DFT results

compound & symmetry & case & method & remark & result & measured \\
\hline
B3 beryllium selenide & - & - & DFT-PBE & - & electron effective mass 0.35 electron masses & - \\
NbMo & Cmme, no. 67 & - & PET-MAD-S 1.6 (machine-learned potential) & - & shear modulus (Hill average) 58.34 GPa; Young's modulus (Hill average) 154.5 GPa; Poisson's ratio (Hill average) 0.325; longitudinal speed of sound in a polycrystal 4.919 km/s; transverse speed of sound in a polycrystal 2.507 km/s; elastic Debye temperature 325.9 K & Nb0.5Mo0.5 (alloy, bcc, Im-3m): Debye temperature 380 K (calorimetric) \\
D022 TaNi3 & I4/mmm & - & DFT-PBEsol & - & bulk modulus 245 GPa & - \\
molybdenum (Mo) & Im-3m, no. 229 & uniaxially strained by +3% along [111] & DFT-PBEsol & - & lattice constant a 3.140 Å; density 10.30 g/cm³; mean distance to the nearest neighbour 2.695 Å; shortest distance from Mo to its first shell of neighbours 2.695 Å; longest distance from Mo to its first shell of neighbours 2.791 Å; mean transverse strain -0.998 % & unstrained Mo (Im-3m): density 10.22 g/cm³ (at STP); unstrained Mo (bcc, Im-3m): a = 3.14 Å (298 K) \\
CdAgSb & F-43m & - & DFT-PBEsol & - & bulk modulus 73 GPa & - \\
AlB2-type zirconium diboride & P6/mmm, no. 191 & at a pressure of 10 GPa & PET-OMAD-S (machine-learned potential) & without LO-TO splitting & highest zone-center phonon 787 cm⁻¹ & - \\
KO3Br & R3m, no. 160 & (0001) in-plane biaxial strain of +3.6%, no out-of-plane cell relaxation & SevenNet-0 (machine-learned potential) & - & energy relative to the unstrained cell 7.753 meV/atom; mean in-plane stress, positive in tension 1.592 GPa & - \\
cubic rubidium sulfide & - & - & DFT-PBE & - & electron effective mass 0.34 electron masses & - \\
BaLi & Pm-3m, no. 221 & - & revPBE+D3(BJ) & - & volume 40.6 Å³ per atom & - \\
hexagonal tungsten carbide & - & at a pressure of 7.5 GPa & DFT (LDA) & - & resistivity times mean free path, ρλ (along c) 26.27 10⁻¹⁶ Ω m² & - \\
LiZnP & F-43m & - & DFT (LDA) & - & formation energy -0.58 eV per atom & - \\
CuAu-ordered GaAlN2 & P-4m2 & +2.4% biaxial strain in the (001) plane, other dimensions held & DFT (LDA) & - & hole mass (harmonic mean over directions) 0.517 m_e; energy relative to the unstrained cell 16.18 meV/atom; mean in-plane stress, positive in tension 9.991 GPa & - \\
indium (In) & I4/mmm, no. 139 & uniaxially strained by +3% along [100] & DFT-PBEsol & - & density of states within about 0.2 eV of the Fermi level 0.445 states/eV per atom; mean Fermi velocity 14.99 10⁵ m/s; Drude plasma energy (mean over directions) 10.74 eV; resistivity times mean free path, ρλ (mean over directions) 6.898 10⁻¹⁶ Ω m²; uniaxial stress, positive in tension 0.442 GPa & unstrained In (I4/mmm): plasma energy 10.9 eV (unrestricted Drude plus two-Lorentz fit) \\
RuPtAgAl & F-43m, no. 216 & - & rVV10 & without LO-TO splitting & highest zone-center phonon 232 cm⁻¹ & - \\
Ga2AlPAs2 & I-4m2, no. 119 & - & PBE+D4 & - & formation energy -0.37 eV per atom & - \\
NaNCO & R3m, no. 160 & at a pressure of 2 GPa & GW (G0W0@PBE) & - & calculated band gap 7.75 eV & - \\